Simulation summary

compound	symmetry	system	observed	theory	volume [Å3/atom]
monoclinic Rb3BAs2	C2/c	at 3 GPa	Rb3BAs2 (C2/c) at ambient pressure: volume = 34.62 Å³/atom (diffraction)	hybrid DFT (HSE06)	30.7